r2SCAN meta-GGA predicts that Ni<sub>2</sub>Ga<sub>2</sub>Sn in #164 ((0001) in-plane biaxial strain of -3%) has an average volume per atom of 15 Å^3/atom. PET-OMat-S (machine-learned potential) predicts that NbRuNiAl in #119 has a formation energy from the elements of -0.4 eV atom⁻¹. HISS predicts that TlSiS<sub>3</sub> in #162 ((0001) in-plane biaxial strain of +1%) has a calculated E<sub>g</sub> (direct) of 1.783 eV. PBEsol+DMFT gives LaHfPd<sub>2</sub>Ga<sub>2</sub> in #164 a largest long-lived d-shell local moment in the paramagnetic state of 0.015 μ_B, a largest unscreened (instantaneous) d-shell local moment of 0.803 μ_B and a mass enhancement m*/m of 1.008. r2SCAN meta-GGA gives AgRhCo<sub>4</sub>Al<sub>6</sub> in #139 a calculated E<sub>g</sub> of 0.0 eV. PBEsol+SOC gives MgCu<sub>2</sub>O<sub>3</sub> in #59 a DOS within ~0.4 eV of E<sub>F</sub> of 0.361 states/eV per atom. HSE06 hybrid DFT gives LaTi2Ga2 in I4/mmm a DOS within ~0.2 eV of E<sub>F</sub> of 0.611 states/eV per atom, a spin polarization near E<sub>F</sub> of -1.55 % and a maximum local spin moment of 1.097 μ_B. PBEsol+DMFT gives Sc4HfTiIn6 in I4/mmm (+1.5% biaxial strain in the (001) plane) a largest long-lived d-shell local moment in the paramagnetic state of 0.516 μ_B, a largest unscreened (instantaneous) d-shell local moment of 1.691 μ_B and a mass enhancement m*/m of 1.097. DFT (PBEsol) gives SrCu<sub>4</sub>P<sub>2</sub> in #166 a C33 of 153.7 GPa, a C44 of 34.86 GPa, an isotropic Poisson ratio (VRH) of 0.356, a longitudinal acoustic velocity (polycrystalline average) of 4.790 km/s, a transverse elastic wave velocity in the polycrystal of 2.267 km/s and an elastic-constant Debye temperature T<sub>D</sub> of 306.5 K. GFN1-xTB (tight binding) predicts that delta′-Ti2N in I41/amd (-1% biaxial strain in the (100) plane) has a strain energy of 0.986 meV per atom and a mean biaxial stress (tension positive) of -1.636 GPa. PET-MAD-S 1.6+D3(BJ) (machine-learned potential) gives 1T-HfSe<sub>2</sub> in #164 (uniaxially strained by -1.5% along [11-20]) an average κ<sub>L</sub> at room temperature of 6.087 W/(m·K), a 300 K lattice thermal conductivity (LTC) transverse to the c axis of 8.364 W/(m·K), a c-axis lattice thermal conductivity at room temperature of 1.533 W/(m·K) and a lattice thermal conductivity (κ<sub>xx</sub> + κ<sub>yy</sub> + κ<sub>zz</sub>)/3 at room temperature with one isotope per element of 6.139 W/(m·K). DFT (PBEsol) gives CaAg<sub>2</sub>TiS<sub>4</sub> in #82 a formation energy from the elements of -1.0 eV atom⁻¹. PET-OMat-S (machine-learned potential) gives InGaZnO<sub>4</sub> in #160 (uniaxially strained by -1.5% along [11-20]) an average volume per atom of 12 Å^3/atom. HSE06+D3 gives AlSeI in C2/m a calculated E<sub>g</sub> of 2.8 eV. HSE06 hybrid DFT gives Pb<sub>6</sub>SSe<sub>3</sub>Te<sub>2</sub> in #12 (remark: doubtful: it includes the strain energy of another functional's geometry) a formation energy from the elements of -0.5 eV atom⁻¹. mBJ predicts that ordered GeSe<sub>0.5</sub>S<sub>0.5</sub> in #8 has a calculated E<sub>g</sub> of 0.4 eV. In the lab, GeSe0.5S0.5 (alloy, Pnma) shows a band gap of 1.28 eV (optical absorption).